orthorhombic CoCuTl2Cl6 (Cmc21) by r2SCAN+U+rVV10 → average volume per atom 22.7 Å^3/atom
CrS2 (P2/c) by DFT-PBE → formation energy per atom -0.57 eV per atom
orthorhombic bismuth chromite by DFT-r2SCAN → maximum local magnetic moment 2.38 μB, net magnetization 0.00 T, energy change from FM to the most stable non-FM ordering -39 meV per magnetic atom; vs measured: BiCrO3 (C2/c): saturation moment per atom = 0.01 μB (in a saturating field, approximate weak net moment of antiferromagnet, below 120 K); BiCrO3 (monoclinic distorted perovskite, C2/c): ordered moment = 2.55 μB (powder, for Cr, neutron diffraction)
trigonal Nb3C2N (P-3m1) by DFT-r2SCAN → formation energy per atom -0.80 eV per atom
orthorhombic VKBr3 (Pnma) by r2SCAN+rVV10 → maximum local magnetic moment 2.48 μB, net magnetization 0.00 T, energy change from FM to the most stable non-FM ordering -100 meV per magnetic atom
triclinic MnCuLiTeO6 (P1) by r2SCAN+U → D_calc 5.39 g/cm^3
tetragonal PdRb2Br5 (I4/mmm) by HSEsol → calculated E_g (direct) 1.13 eV, D_calc 4.06 g/cm^3, E_compound − E_competing phases 17 meV/atom
TeO3 (Pnma) by DFT-r2SCAN → formation energy per atom -0.92 eV per atom; vs measured: TeO3 (R-3c): formation enthalpy = -348 kJ/mol (298 K)
hexagonal Mo3RbS3 (P63/m) by r2SCAN+rVV10 → calculated energy band gap 0.00 eV
monoclinic MnFr4O4F (P21/m) by r2SCAN+U → formation energy per atom -1.89 eV per atom
Fe2Mo3O12 (Pbcn) by a learned potential, quasi-harmonic to first order, on a structure that the potential relaxed and DFT didn't → linear thermal expansion coefficient α_c at 300 K calculated with a machine learning interatomic potential -5.8 10⁻⁶/K; vs measured: linear thermal expansion coefficient = -14.82 10⁻⁶/K (orthorhombic, above the phase transition, bulk dilatometric value, thermodilatometry)
orthorhombic BiLuSe3 (Fddd) by r2SCAN+rVV10 → magnetic moment 0.00 μB per atom
orthorhombic AlMnF5 (Cmcm) by r2SCAN+U → D_calc 3.48 g/cm^3, E_compound − E_competing phases 12 meV/atom; vs measured: AlMnF5 (Ama2): density = 3.52 g/cm³ (pycnometry)
tetragonal Ni2BaGeP (P4/nmm) by DFT-r2SCAN → B_0 70 GPa
NiCrF6 (P-31c) by r2SCAN+U → magnetic moment 0.00 μB per atom
Tl3Ta3O6(BO3)2 (P-62m) by DFT-r2SCAN → formation energy per atom -2.51 eV per atom